According to PBEsol+DMFT, MoTe2 (P21/m) (at 0.5 GPa) has a largest local d moment surviving at long times in the paramagnet of 0.085 Bohr magnetons, a largest instantaneous d-electron local moment of 1.752 Bohr magnetons and a quasiparticle mass enhancement factor m*/m$_{b}$ of 1.069.
According to PBEsol, TiSnPt$_{2}$S$_{8}$ (C2/m, #12) (uniaxial strain ∥ [001]: -0.8%) (remark: doubtful: the gap is so narrow that the bands may be inverted) has a harmonic mean of the directional hole effective masses of 0.589 m_e.
According to DD-r²SCANH, Mg2PbZnS4 (Pm) has a calculated direct band gap of 3.156 eV and a median optical transition energy of 6.780 eV.
According to HSE06, RhSnTe (P2$_{1}$/c, #14) ((010) biaxial strain, ε = +1.5%) has a calculated direct band gap of 0.710 eV, an E$_{strain}$ of 6.145 meV/atom and a mean in-plane normal stress in the tension-positive convention of 3.015 GPa.
According to rVV10, Zr$_{5}$SSe$_{9}$ (P3m1, #156) ((0001) biaxial strain, ε = -3%) has an average volume per atom of 24.6 Å3/atom.
At the PBEsol level, L10 FePt shows a mass per unit volume of 15.54 g cm⁻³, an average nearest-neighbour interatomic distance of 2.658 Å, a cell parameter a of 2.685 Å, a length of lattice vector c of 3.718 Å and a ⟨d⟩ from the Fe site to its 12 NNs of 2.667 Å. When FePt (P4/mmm) is measured, a = 2.724, c = 3.72 Å (X-ray diffraction). When FePt (tetraferroplatinum, tetragonal, P4/mmm) is measured, the density is 15.16 g/cm³.
At the HISS level, UPdSn (P6$_{3}$/mmc, #194) shows a density of electronic states g(E) within roughly 0.2 eV on either side of the Fermi level of 0.268 states/eV per atom, a spin polarization ratio near the Fermi energy of -1.77 % and a highest spin moment of any atom of 2.529 Bohr magnetons. Measurements on UPdSn (antiferromagnetic phase, P63mc) find an ordered moment of 2 μB (for U).
According to PBEsol, GaAlBAs$_{2}$P (P1, #1) (P1 ordering, 50% unlike pairs) (remark: doubtful: it relaxed to a cell whose proportions differ from the given one's by over 8%) has an average volume per atom of 18.6 Å3/atom.
According to r2SCAN, ZrNbO$_{4}$ (R-3m, #166) (uniaxial strain ∥ [0001]: -1%) has a cell parameter a of 3.580 Å, a length of lattice vector c of 17.22 Å, a mass per unit volume of 6.468 g cm⁻³, an average nearest-neighbour interatomic distance of 2.155 Å, a shortest O–neighbor distance in the first coordination shell of 2.132 Å and a largest O–ligand distance in the first coordination shell of 2.538 Å.
At the PBEsol level, Ta$_{2}$MoSi$_{2}$ (P4/mbm, #127) shows a C$_{33}$ of 308.7 GPa, a C$_{44}$ of 160.3 GPa, a Hill-averaged Poisson ratio of 0.264, a polycrystalline longitudinal sound velocity of 5.947 km s⁻¹, a S-wave velocity of the polycrystalline material of 3.366 km s⁻¹ and a Debye temperature (elastic) of 451.7 K.
According to LMBJ, Cs2Au2HfSe4 (C222) (on the lattice of Cs2Ag2HfSe4) has an average electron effective mass of 0.34 m_e.
According to PBEsol, Ca2NbN3 (C2/c) (on the lattice of Sr2NbN3) has an average electron effective mass of 1.12 m_e.
According to PBEsol, Mg$_{4}$ZrTiFe$_{2}$Rh$_{8}$ (I4/mmm, #139) (remark: doubtful: the average over energy may be far from the value at the Fermi level itself, and can even change the other way) has a density of electronic states g(E) within roughly 0.4 eV on either side of the Fermi level of 0.382 states/eV per atom and a spin polarization ratio near the Fermi energy of -0.30 %.
At the HSE06 level, full-Heusler TiFe$_{2}$Ge (Fm-3m, #225) shows a calculated bandgap energy of 1.78 eV.
According to PBEsol, Zn2Si2PSb2As (C2) (+4.5% biaxial strain in the (001) plane) has an average volume per atom of 24.7 Å3/atom.
According to MS-PBEl, LaFeSi$_{3}$ (I4mm, #107) (uniaxial strain ∥ [110]: -4.5%) has an average volume per atom of 16.4 Å3/atom.